Ru$_5$Pt in P$\bar{6}$m2
functional: HISS+SOC
calculated electronic band gap: 0.0 eV

GaAl$_4$P$_2$As$_3$ in Imm2
functional: SOGGA
calculated electronic band gap: 1.2 eV

tetragonal germanium oxide, sheared by +5.4% between the [001] and [100] axes
functional: DSH
calculated electronic band gap: 5.1 eV
experimental value: unstrained GeO2 (rutile, P42/mnm): band gap 4.68 eV (10 K, optical absorption)

Sn3Pt2S8Se2 in P3m1, -1% uniaxial strain along [11-20]
functional: HSE06+D3(BJ)
calculated electronic band gap: 0.9 eV

TiSiC$_2$ in P3m1
functional: r2SCAN meta-GGA
calculated electronic band gap: 1.2 eV

YAgTe2 in Pmm2
functional: MS0
calculated electronic band gap: 0.4 eV

ScGa$_2$AlN$_4$ in Cmmm, +3% biaxial strain parallel to (010)
functional: mBEEF
calculated electronic band gap: 0.7 eV

Ti$_3$MoNi$_2$ in P4/mmm
functional: HSEsol
calculated electronic band gap: 0.0 eV